vacancy-ordered double perovskite cesium hexachlorotellurate, (001) biaxial strain, ε∥ = +2%, ε⊥ = 0 | GGA-PBEsol (remark: without LO-TO splitting) | highest-frequency Γ mode without LO–TO splitting: 275 cm^-1; vs experimental value: unstrained Cs2TeCl6 (Fm-3m): highest zone-centre phonon 289 cm⁻¹ (single crystal, Raman)
tetragonal AuPd6Fe (space group P4/mmm), +1.5% isotropic strain within the (110) plane | MACE-MPA-0 (machine-learned potential) | V/N: 16 Å3/atom
orthorhombic NbTaO5 (space group Pmm2), +1% uniaxial strain parallel to [001] | GGA-PBE | V/N: 13 Å3/atom
orthorhombic MoWO6 (space group Pmma), Pmma ordered phase, 33% dissimilar pairs | GGA-PBE (remark: doubtful) | near-Fermi-level density of states (DOS, window half-width ≈ 0.4 eV): 0.046 states/eV per atom
trigonal HgZnSSe (space group P3m1), at 1.5 GPa | GGA-PBE (remark: doubtful: the gap is so narrow that the bands may be inverted) | harmonic mean of the directional hole effective masses: 0.094 m0
orthorhombic TaLaN2O (space group Fmmm), +2% uniaxial strain parallel to [010] | GGA-PBE | calculated minimum vertical band gap: 0.808 eV; vs experimental value: unstrained TaLaN2O (alloy, Imma): band gap 2.0 eV (optical measurement)
monoclinic NbTaN2 (space group Pc) | MACE-MPA-0 (machine-learned potential) | lowest zone-center optical phonon frequency (negative if imaginary): 117.6 cm^-1
Re3MoS5Se3 (space group Pm) | LAK | near-Fermi-level density of states (DOS, window half-width ≈ 0.4 eV): 0.329 states/eV per atom
triclinic SbTiNbO6 (space group P-1), (001) biaxial strain, ε∥ = +1%, ε⊥ = 0 | r²SCAN | mean nearest-neighbor separation: 1.905 Å | minimum first-shell coordination distance d_min of Ti: 1.785 Å | maximum distance from Ti to its first-shell neighbors: 2.216 Å
trigonal tellurium | LDA | bulk modulus: 44 GPa; vs experimental value: bulk modulus 23.02 GPa (hexagonal)
MoTiTe4 (space group P4/mmm), -0.75% biaxial strain in the (001) plane | GGA-PBEsol | ε⊥ (normal to the (001) plane): 0.933 %
trigonal zirconium(IV) sulfide (space group P-3m1), same cell size and shape as TiS2 | r2SCAN+rVV10 (remark: without LO-TO splitting) | highest-frequency Γ mode without LO–TO splitting: 383 cm^-1; vs experimental value: unstrained ZrS2 (1T trigonal, P-3m1): highest zone-centre phonon 334 cm⁻¹ (300 K, micro-Raman spectroscopy)